At the LDA level, WZn2BaN4 (I-42m) shows a density of 7.76 g/cm3.

According to r²SCAN, CsF3 (Pa-3) has a volume of 24.1 A^3/atom.

According to r²SCAN+rVV10, SnLa3O (Pm-3m) has a heat of formation of -1.72 eV atom⁻¹.

At the r²SCAN level, Hf2LiN3 (Cmcm) shows a splitting between the top two valence bands at the VBM of 0.17 eV.

At the r²SCAN, averaged at 300 K level, Li2O2 (P-62m) shows a direction-averaged hole mass of 2.27 m₀.

According to r²SCAN, HgNa (Cmmm) has a volume of 25.1 A^3/atom. As measured, HgNa (Cmcm) has a volume of 25.26 Å³/atom (diffraction).

According to r²SCAN, MgZnSe4C4N4 (P1) has a volume of 22.9 A^3/atom.

At the r²SCAN level, Sc2Pr2As2O3 (I4/mmm) shows a heat of formation of -2.70 eV atom⁻¹.

According to r²SCAN, SrHf4P6O24 (R-3) has a density of 4.48 g/cm3, an energy above the lowest-energy combination of other phases of -19 meV/atom and an E_coh of 6.37 eV atom⁻¹.

According to r²SCAN, SnAlSbO6 (P312) has a me* of 0.27 m₀.

According to an independent-particle absorption spectrum (r²SCAN, shifted to HSE06's gap), SnHg3F6 (C2/m) has a Δn at 589 nm of 0.981, a refractive index n (λ = 589 nm) of 2.21 and a theoretical absorption onset relative to the band gap of 0.36 eV.

According to r²SCAN, CrWP2 (P-6m2) has a magnetic moment of 0.00 μB/atom.

According to r²SCAN, SnTi3O (Pm-3m) has a heat of formation of -1.27 eV atom⁻¹.

According to r²SCAN, Tl2Ba (P63/mmc) has a volume of 34.6 A^3/atom.

At the r²SCAN, from the Fermi surface level, Pt2PaTh (P21/c) shows an average plasma frequency of 2.80 eV.

At the r²SCAN level, SmH3 (I4/mmm) (remark: 4f moments left out) shows a magnetic moment of 0.00 μB/atom.

According to GGA-PBE, AuYSi (P63/mmc) has a magnetic moment of 0.00 μB/atom.

According to HSE, NaGe2N3 (Cmc21) has a magnetic moment of 0.00 μB/atom.

At the r²SCAN level, ordered LaMg1.5Zn0.5 (P63/mmc) shows a volume of 26.0 A^3/atom.

At the r²SCAN level, Na3PO4 (Pnma) shows a static dielectric constant κ of 7.0.

At the r²SCAN level, Be7Os2LiSi2 (R3m) shows a heat of formation of -0.23 eV atom⁻¹.

According to r²SCAN+rVV10, SiBrCl (P21/m) has a volume of 29.5 A^3/atom.

According to r²SCAN+rVV10, RbPCl6 (R-3m) has a magnetic moment of 0.00 μB/atom.

According to the Bethe-Salpeter equation (on r²SCAN's bands), SbBr3 (R-3) has a Bethe-Salpeter binding energy Eb of the first singlet exciton of 0.477 eV and an energy of the lowest singlet exciton relative to the lowest triplet of 452.4 meV.